Computed values

Formula & Space group & Functional & Remark & Result & experiment \\
\hline
CsCuS$_6$ & P$\bar{1}$, triclinic & r2SCAN+D3 & - & a-axis lattice constant 7.120 Å; lattice parameter b 10.649 Å; unit-cell edge length c 11.135 Å; interaxial angle alpha 74.37 deg; β 85.75 deg; γ 78.34 deg & - \\
Cs$_2$SnI$_6$ & Fm$\bar{3}$m, cubic & PBE+D3 & - & a-axis lattice constant 11.638 Å & a = 11.67 Å \\
rhombohedral Bi$_2$Se$_3$ & - & GGA-PBEsol & - & a-axis lattice constant 4.132 Å; unit-cell edge length c 28.539 Å & a = 4.14, c = 28.7 Å (tetradymite, 298 K) \\
Gd(NO3)(OH)2 & P21 & RPBE & it relaxed far from the starting structure & a-axis lattice constant 6.645 Å; lattice parameter b 3.840 Å; unit-cell edge length c 8.372 Å; β 94.79 deg & - \\
NbSe3 & P21/m & SCAN & - & a-axis lattice constant 10.259 Å; lattice parameter b 3.499 Å; unit-cell edge length c 15.772 Å; β 109.38 deg & - \\
Tl$_2$TeBr$_6$ & P4/mnc, tetragonal & HSE06 & - & a-axis lattice constant 7.576 Å; unit-cell edge length c 11.181 Å & a = 7.468 Å (X-ray powder diffraction) \\
half-Heusler YNiSb & - & HSE06+D3 & - & a-axis lattice constant 6.210 Å & a = 6.312 Å (diffraction) \\
rock-salt LiBr & Fm$\bar{3}$m, cubic & r2SCAN+D3 & - & a-axis lattice constant 5.421 Å & a = 5.5 Å (rock-salt, powder X-ray diffraction) \\
cotunnite-type BaH$_2$ & - & PBE0 & - & a-axis lattice constant 6.808 Å; lattice parameter b 4.148 Å; unit-cell edge length c 7.836 Å & a = 6.782, b = 4.16, c = 7.843 Å (orthorhombic cotunnite-type, 298 K, Pnma setting, neutron powder diffraction, on the paper's own axes) \\
HoPt2 & Fd-3m & PBE0 & - & a-axis lattice constant 7.605 Å & a = 7.591 Å (diffraction) \\
Ta$_4$AlC$_3$ MAX phase & - & r2SCANh & - & a-axis lattice constant 3.121 Å; unit-cell edge length c 24.110 Å & a = 3.108, c = 24.057 Å (polycrystal, XRD) \\
CuSO$_4$·5H$_2$O & P$\bar{1}$, triclinic & MS2 & - & a-axis lattice constant 5.978 Å; lattice parameter b 6.063 Å; unit-cell edge length c 10.860 Å; interaxial angle alpha 77.59 deg; β 82.12 deg; γ 73.01 deg & a = 5.968, b = 6.096, c = 10.637 Å (single crystal, 100 K, single-crystal X-ray diffraction, on the paper's own axes) \\
Cu2MnAl Heusler alloy & Fm-3m & HSE06+D3 & - & a-axis lattice constant 5.897 Å & a = 5.949 Å \\
AlB2-type MgB$_2$ & - & rev-vdW-DF2 & - & a-axis lattice constant 3.072 Å; unit-cell edge length c 3.506 Å & a = 3.086, c = 3.524 Å (powder, 298 K, X-ray diffraction) \\
CrSi & P2$_1$3, cubic & r2SCAN0 & - & a-axis lattice constant 4.665 Å & a = 4.629 Å (B20 (FeSi type), X-ray diffraction) \\
perovskite EuTiO$_3$ & Pm$\bar{3}$m, cubic & revPBE & - & a-axis lattice constant 3.953 Å & a = 3.897 Å (perovskite, cubic or pseudocubic cell) \\
RbC8 & Fddd & vdW-DF2 & - & a-axis lattice constant 4.983 Å; lattice parameter b 8.629 Å; unit-cell edge length c 23.696 Å & a = 4.926, b = 8.532, c = 22.471 Å (X-ray diffraction, on the paper's own axes) \\
CdO & Fm$\bar{3}$m, cubic & r2SCAN+D3 & - & a-axis lattice constant 4.687 Å & a = 4.689 Å (298 K) \\
Eu3Sb4S9 & Pnma & GGA-PBEsol & - & a-axis lattice constant 15.964 Å; lattice parameter b 3.972 Å; unit-cell edge length c 23.288 Å & a = 16.495, b = 4.031, c = 23.843 Å (diffraction, on the paper's own axes) \\
NaCl-type LiH & - & BEEF-vdW & - & a-axis lattice constant 4.021 Å & a = 4.085 Å (rock salt, X-ray diffraction) \\
CdI2-type GeI$_2$ & - & HSE06 & - & a-axis lattice constant 4.275 Å; unit-cell edge length c 7.538 Å & a = 4.251, c = 6.828 Å (X-ray powder diffraction) \\
A15 V$_3$Sn & Pm$\bar{3}$n, cubic & vdW-DF-cx & - & a-axis lattice constant 4.905 Å & a = 4.96 Å (X-ray diffraction) \\
Y$_2$Mo$_4$O$_{15}$ & P2$_1$/c, monoclinic & BEEF-vdW & - & a-axis lattice constant 7.107 Å; lattice parameter b 9.677 Å; unit-cell edge length c 10.718 Å; β 104.81 deg & a = 6.811, b = 9.583, c = 10.512 Å (monoclinic, single crystal, 293 K, single-crystal X-ray diffraction, on the paper's own axes) \\
Na$_2$Ga$_2$GeS$_6$ & Fdd2, orthorhombic & SCAN & - & a-axis lattice constant 12.597 Å; lattice parameter b 22.600 Å; unit-cell edge length c 7.257 Å & a = 12.405, b = 22.73, c = 7.274 Å (293 K, diffraction, on the paper's own axes) \\